Simulation summary

[r²SCAN] Li5Sr2Ag5 (Pmmm, No. 47): enthalpy of formation = -0.19 eV/atom
[r²SCAN] B33 ZrPd: enthalpy of formation = -0.68 eV/atom [experiment: ZrPd (Cm): formation enthalpy = -122.6 kJ/mol (high-temperature mixing calorimetry at 1400 K)]
[r²SCAN] In2Ga (C2/m, No. 12): enthalpy of formation = 0.07 eV/atom
[r²SCAN] Ba2C (P4/mmm): enthalpy of formation = -0.04 eV/atom
[r2SCAN+rVV10] SrNbP (P4/nmm, No. 129): enthalpy of formation = -0.94 eV/atom
[r²SCAN] K2Pd(SeO4)2 (P-1): enthalpy of formation = -1.12 eV/atom
[r2SCAN+rVV10] CaMg5Bi4 (P-3m1, No. 164): enthalpy of formation = -0.50 eV/atom
[r²SCAN] Ti4Cr2C3As3 (C2/c, No. 15): enthalpy of formation = -0.71 eV/atom
[r²SCAN] Cu3HfS4 (Amm2, No. 38): enthalpy of formation = -0.80 eV/atom
[r2SCAN+rVV10] Ra4PoI5 (Immm, No. 71): enthalpy of formation = -1.81 eV/atom
[r²SCAN] La2Cu3AuGa4 (P-4m2, No. 115): enthalpy of formation = -0.55 eV/atom
[r2SCAN+rVV10] SrCaZnSbAs (Cmc21, No. 36): enthalpy of formation = -1.04 eV/atom
[r2SCAN+rVV10] La4P3Te (P63/mmc, No. 194): enthalpy of formation = -1.87 eV/atom
[r²SCAN] La2Ag4Al5 (Immm, No. 71): enthalpy of formation = -0.34 eV/atom
[r²SCAN] Cs2PbZr3O8 (R3m): enthalpy of formation = -2.88 eV/atom
[r²SCAN] LaSe2F (P-1, No. 2): enthalpy of formation = -2.45 eV/atom